Within rev-vdW-DF2, PbSnS3 (space group R3m, #160) is found to have a formation energy of -0.47 eV per atom.
Within PBE, Cu3Co3O8 (space group R-3m, #166) is found to have a density of states within about 0.4 eV of the Fermi level of 0.737 states/eV per atom, a spin polarisation near the Fermi level of 10.08 % and a largest spin moment on one atom of 2.057 μB.
ordered Hf0.5Ti0.5S2 (space group P-3m1, #164) was studied in SevenNet-l3i5+D3(BJ) (machine-learned potential), where its volume equals 19.9 Å³ per atom.
Within PBE, Ga3Nb3N8 (space group Pm, #6) (+1% (100) biaxial strain) is found to have a longest distance from Ga to its first shell of neighbours of 2.004 Å and a strain normal to the (100) plane of -1.006 %.
Within LDA, CoZnO2 (space group P3m1) (remark: not the ground state; doubtful: the average over energy may be far from the value at the Fermi level itself, and can even change the other way) is found to have a density of states within about 0.2 eV of the Fermi level of 0.623 states/eV per atom.
InGaNSb (space group R3m, #160) (+0.8% (0001) biaxial strain) was studied in PBEsol, where its volume equals 21.7 Å³ per atom.
B2S2Te (space group I41md) was studied in PET-OMat-S (machine-learned potential) (remark: without LO-TO splitting), where its highest zone-center phonon equals 747 cm⁻¹.
Within PET-MAD-S 1.6 (machine-learned potential), In4Sb3I3 (space group P2/m, #10) (-2.25% (001) biaxial strain) is found to have an energy relative to the unstrained cell of 5.389 meV/atom and a mean in-plane stress, positive in tension of -1.130 GPa.
Experiment gives unstrained ThGa2 (P6/mmm) a volume of 22.17 Å³/atom (diffraction). Within PET-OMat-S (machine-learned potential), ThGa2 (space group P6/mmm) (+0.75% biaxial strain in the (0001) plane) is found to have a volume of 22.6 Å³ per atom.
B4As3Sb (space group Cm, #8) (-2% (001) biaxial strain) was studied in PET-MAD-S 1.6 (machine-learned potential), where its energy relative to the unstrained cell equals 10.84 meV/atom and its mean in-plane stress, positive in tension equals -6.143 GPa.
ordered Hf0.5Ti0.5B (space group Pmc21, #26) (uniaxial [100] strain of -1%) was studied in PET-MAD-S 1.6 (machine-learned potential), where its volume equals 11.7 Å³ per atom.
Within LDA, WPt2Te6 (space group C2/m, #12) is found to have a density of states within about 0.2 eV of the Fermi level of 0.643 states/eV per atom.
MgInAlO4 (space group R3m, #160) was studied in MACE-MPA-0 (machine-learned potential), where its volume equals 11.5 Å³ per atom.
TaWMo2 (space group Cmm2, #35) was studied in r2SCAN, where its calculated band gap equals 0.00 eV.
Within r2SCAN, Co2InSb (space group P21) (-0.75% uniaxial strain along [001]) (remark: doubtful: the average over energy may be far from the value at the Fermi level itself, and can even change the other way) is found to have a density of states within about 0.2 eV of the Fermi level of 0.563 states/eV per atom.
Within LDA, MnCoB (space group Pnma, #62) (in the MnCoP lattice) is found to have a density of states within about 0.4 eV of the Fermi level of 0.809 states/eV per atom, a spin polarisation near the Fermi level of -13.55 % and a largest spin moment on one atom of 3.361 μB.